Simulation summary

## ordered Ta0.5Nb0.5N (Imm2), (100) facet, 7.3 Å film
GGA-PBE results
remark: doubtful: it includes the strain energy of another functional's geometry
surface energy: 3.16 J/m2

## ordered AlAs0.75P0.25 (P-43m)
PET-MAD-S 1.6+D3(BJ) (machine-learned potential) results
volume: 22.0 Å³/atom

## Pb3Sn2S2Se3 (R-3m), (11-20) facet, 8.6 Å film
GGA-PBEsol results
theoretical smallest direct gap: 1.033 eV

## Zn2GeSiN4 (Pc), neutral antisite Si on the Ge sublattice, 32-atom cell
GGA-PBE results
mean outward shift of the defect site's first shell of neighbours: -0.100 Å
largest shift of a host atom: 0.108 Å

## rhombohedral BiFeO3 (R3c)
GGA-PBE results
remark: not the ground state
volume: 12.3 Å³/atom
lab value: volume = 12.46 Å³/atom (298 K, diffraction)

## Ti4Cr2CN (P-3m1), neutral C-site vacancy, 32-atom cell, from the pure elements
PET-OMat-S (machine-learned potential) results
formation energy: 1.78 eV

## L10 AgAu (P4/mmm)
GGA-PBE results
density: 14.22 g/cm³
mean distance to the nearest neighbour: 2.909 Å
mean distance from Au to its 12 nearest neighbours: 2.931 Å
mean distance from Ag to its 12 nearest neighbours: 2.931 Å

## wurtzite AlN, (10-10) facet, 5.4 Å film
MACE-MPA-0 (machine-learned potential) results
surface energy: 1.91 J/m2

## MgSiP2 (Pna21), (010) surface, 4.0 Å film
LDA results
remark: doubtful: it includes the strain energy of another functional's geometry
surface energy: 0.84 J/m2

## In2TaVO8 (Amm2)
AM05 results
remark: doubtful
hole mass (harmonic mean over directions): 1.714 m_e

## InAl4P2As3 (R3m), neutral antisite As on the P sublattice (next to 3 Al and 1 In), 30-atom cell
HSE06@PBE results
theoretical widest gap near the Fermi level: 1.414 eV
theoretical gap between filled and empty levels: 1.414 eV

## LaO (Fm-3m), (110) facet, 9.0 Å film
GGA-PBEsol results
work function: 2.55 eV

## Al7AsSb6 (R3m)
r²SCAN results
formation energy: -0.29 eV/atom

## BiAsFeAlO6 (R3)
LAK results
largest spin moment on one atom: 4.183 μB

## Ba4ZrSn3P4Cl4, sheet
GGA-PBEsol results
mean distance to the nearest neighbour: 2.772 Å
height between the outermost atoms: 5.054 Å
lattice constant a: 8.588 Å
mean distance from Sn to its 3 nearest neighbours: 2.813 Å
mean distance from Zr to its 3 nearest neighbours: 2.467 Å

## Pb4SnS5 (Immm), Li substituting for Pb (site 2 of 2), 12.5% Li
r²SCAN results
lattice constant a: 4.108 Å
lattice constant b: 5.841 Å
lattice constant c: 20.95 Å
mean distance from the doped site to its 6 nearest neighbours: 2.860 Å
change in volume per atom: -4.230 %

## HgZnSe2O8 (Pm)
GGA-PBEsol results
formation energy: -0.75 eV/atom

## HfSiO4 (P21/c)
GGA-PBE results
density: 7.354 g/cm³
mean distance to the nearest neighbour: 1.840 Å
lattice constant a: 5.350 Å
lattice constant b: 4.586 Å
lattice constant c: 5.336 Å
β of the conventional cell: 111.1 °
lab value: HfSiO4 (zircon type (hafnon), I41/amd): density = 6.97 g/cm³ (synthetic)

## Na3Ag2Cl5 (Immm)
GGA-PBEsol results
lattice constant a: 3.933 Å
lattice constant b: 5.524 Å
lattice constant c: 19.43 Å

## GeBiInTe4 (R3m), sheet, 2 layers
GGA-PBE results
remark: doubtful
electron affinity: 4.55 eV

## polar orthorhombic ZrO2
GGA-PBEsol results
theoretical widest gap near the Fermi level: 3.767 eV
theoretical gap between filled and empty levels: 3.767 eV
lab value: ZrO2 (P21/c): band gap = 5.5 eV

## Mg4PBr5 (P-62m), (10-10) facet, 20.4 Å film
PBE0@PBE results
electron affinity: 2.72 eV

## ordered In0.75Ga0.25Sb (Amm2)
GGA-PBEsol results
volume: 33.1 Å³/atom

## alpha-Fe
r²SCAN results
lattice constant a: 2.861 Å
lab value: a = 2.86 Å (α, bcc, 293 K)

## YAlO3 (Imma), Zr substitutional on Y, 1 in 8
GGA-PBE results
net spin moment of the cell: 0.999 μB
largest spin moment on one atom: 0.543 μB

## delta-GaSe (P63mc), 2D form, 2 layers
revPBE+D3(BJ) results
ionization potential: 5.33 eV
lab value: GaSe (phase not stated): ionisation energy = 5.4 eV

## NbSeTe (P3m1), Sb substituting for Se (site 2 of 4), 8.33% Sb
PBE+D3(BJ) results
density of states within about 0.4 eV of the Fermi level: 0.766 states/eV per atom

## chalcopyrite LiGaTe2
r²SCAN results
volume: 30.0 Å³/atom

## Bi2Se3 (Pnma), (100) facet, 11.6 Å film
HSE results
theoretical smallest direct gap: 1.572 eV
lab value: bulk Bi2Se3 (tetradymite, R-3m): band gap = 0.27 eV (298 K)

## CoCuAl2 (P4/mmm), neutral antisite Al on the Cu sublattice, 32-atom cell, from the pure elements
r²SCAN results
remark: doubtful: it includes the strain energy of another functional's geometry
formation energy: 0.86 eV

## ZrSi2-type HfGe2
GGA-PBEsol results
density of states within about 0.4 eV of the Fermi level: 0.278 states/eV per atom

## TaMoCN (P3m1), O substitutional on N (next to 6 Mo), 25% O
GGA-PBE results
density of states within about 0.4 eV of the Fermi level: 0.399 states/eV per atom